Crystal; Symmetry; System; Method; Remark; Result; experiment
Mg₃O₈V₂; Cmce, no. 64; -; evGW0@r2SCAN; -; "calculated largest spacing between adjacent energy levels near the Fermi level 6.601 eV; calculated HOMO-LUMO gap 6.601 eV"; optical gap 3.85 eV (fundamental absorption boundary, optical absorption)
Ag₂Cl₆NaSc; R3, no. 146; mercury atom occupying a silver lattice site (HgAg) (site 2 of 2), 1 in every 8 substituted; CAM-B3LYP; doubtful; calculated largest spacing between adjacent energy levels near the Fermi level 4.026 eV; -
F₇SrTa; P2₁/m, no. 11; -; DD-r2SCANH; -; "calculated largest spacing between adjacent energy levels near the Fermi level 11.00 eV; calculated HOMO-LUMO gap 11.00 eV"; -
ordered Cs₁.₅K₀.₅AgSb; Pm, no. 6; neutral antimony vacancy (VSb) (9-fold site), 32 atoms per supercell; DFT-HSE06; -; "calculated largest spacing between adjacent energy levels near the Fermi level 0.729 eV; calculated HOMO-LUMO gap 0.217 eV; net spin magnetic moment per cell 1 μ_B; largest on-site spin moment 0.062 μ_B"; -
zinc-blende SZn; -; rhodium atom occupying a zinc lattice site (RhZn), Rh doping level: 12.5%; DFT-HSE06; -; "calculated largest spacing between adjacent energy levels near the Fermi level 1.425 eV; calculated HOMO-LUMO gap 1.425 eV; net spin magnetic moment per cell 3 μ_B; largest on-site spin moment 1.875 μ_B"; undoped SZn (sphalerite, F-43m): band gap 3.6 eV
ordered Cs₀.₅Rb₁.₅KAs; P3m1, no. 156; strontium atom occupying a cesium lattice site (SrCs), 1 in every 4 substituted; DFT-HSE06; -; "calculated largest spacing between adjacent energy levels near the Fermi level 0.359 eV; calculated HOMO-LUMO gap 0.000 eV"; -
Cd₆HgSe₇; R3m, no. 160; -; PBEsol+D3(BJ); -; "calculated largest spacing between adjacent energy levels near the Fermi level 0.205 eV; calculated HOMO-LUMO gap 0.205 eV"; -
ordered Mg₀.₅Hg₀.₅SnP₂; I-4, no. 82; selenium atom occupying a phosphorus lattice site (SeP), 1 in every 16 substituted; DFT-HSE06; -; "calculated largest spacing between adjacent energy levels near the Fermi level 1.092 eV; calculated HOMO-LUMO gap 0.000 eV"; -
As₄Ga₄In₃P₃; R3m, no. 160; germanium atom occupying an indium lattice site (GeIn) (next to 4 As), 1 in every 9 substituted; DFT-HSE06; -; "calculated largest spacing between adjacent energy levels near the Fermi level 0.775 eV; calculated HOMO-LUMO gap 0.000 eV"; -
Al₃AsGa₃P₅; P2, no. 3; -; EV93; -; "calculated largest spacing between adjacent energy levels near the Fermi level 1.991 eV; calculated HOMO-LUMO gap 1.991 eV"; -
double perovskite AlCa₂O₆Ta; -; -; RS-DDH; -; "calculated largest spacing between adjacent energy levels near the Fermi level 6.693 eV; calculated HOMO-LUMO gap 6.693 eV"; -
CaO₄Ru; I4₁, no. 80; -; AM05; -; "calculated largest spacing between adjacent energy levels near the Fermi level 1.396 eV; calculated HOMO-LUMO gap 0.000 eV"; -
ordered Ga₀.₂₅Al₀.₇₅Sb; Cc, no. 9; -; r2SCAN+SOC; -; "calculated largest spacing between adjacent energy levels near the Fermi level 1.117 eV; calculated HOMO-LUMO gap 1.117 eV"; -
AlP; P42/mnm; -; DFT-HSE06; -; "calculated largest spacing between adjacent energy levels near the Fermi level 2.547 eV; calculated HOMO-LUMO gap 2.547 eV"; AlP (zincblende, F-43m): band gap 2.43 eV (300 K, indirect)
6H-CSi; -; rhenium atom occupying a silicon lattice site (ReSi) (site 2 of 3), 1 in every 24 substituted; DFT-HSE06; -; "calculated largest spacing between adjacent energy levels near the Fermi level 1.433 eV; calculated HOMO-LUMO gap 0.000 eV"; undoped CSi (6H, P63mc): band gap 3.0 eV (UV-Vis-NIR transmission)
LaTaN2O; Pmc21; P substituting for N (4-fold site), 1 in 16; DFT-HSE06; -; "calculated largest spacing between adjacent energy levels near the Fermi level 1.639 eV; calculated HOMO-LUMO gap 1.639 eV"; undoped LaTaN2O (alloy, C2/m): band gap 1.9 eV (optical measurement)
tolovkite (IrSSb); -; fluorine atom occupying a sulfur lattice site (FS), 1 in every 8 substituted; DFT-HSE06; doubtful; "calculated largest spacing between adjacent energy levels near the Fermi level 0.779 eV; net spin magnetic moment per cell 0.250 μ_B; largest on-site spin moment 0.063 μ_B"; -
ordered InCl₀.₂₅I₀.₇₅; Cmmm, no. 65; -; vdW-DF2; -; "calculated largest spacing between adjacent energy levels near the Fermi level 1.214 eV; calculated HOMO-LUMO gap 1.214 eV"; -
Pt₃S₄Te₂; C2/m, no. 12; -; r2SCAN+D3(BJ); -; "calculated largest spacing between adjacent energy levels near the Fermi level 0.303 eV; calculated HOMO-LUMO gap 0.303 eV"; -
S₄SnZr; Pmn2₁, no. 31; indium atom occupying a tin lattice site (InSn), 1 in every 4 substituted; DFT-HSE06; -; "calculated largest spacing between adjacent energy levels near the Fermi level 0.568 eV; calculated HOMO-LUMO gap 0.000 eV"; -
wolframite-type ScNbO4; P2/c; Re substituting for Nb, 25% Re; HISS; doubtful; calculated largest spacing between adjacent energy levels near the Fermi level 2.629 eV; ScNbO4 (P2/c): optical gap 4.8 eV (from a fit with excitons, not a Tauc plot, at room temperature, by diffuse reflectance, on a powder)
CsHgLiSe₂; I-4m2, no. 119; -; DFT (LDA); -; "calculated largest spacing between adjacent energy levels near the Fermi level 0.762 eV; calculated HOMO-LUMO gap 0.762 eV"; -
S₃Zr; P2₁/m, no. 11; -; HSEsol; -; "calculated largest spacing between adjacent energy levels near the Fermi level 1.891 eV; calculated HOMO-LUMO gap 1.891 eV"; optical gap 2.0 eV (rounded literature value)
M-type O₄TaY; -; -; DFT-r2SCAN; -; "calculated largest spacing between adjacent energy levels near the Fermi level 4.503 eV; calculated HOMO-LUMO gap 4.503 eV"; band gap 5.0 eV (transmittance)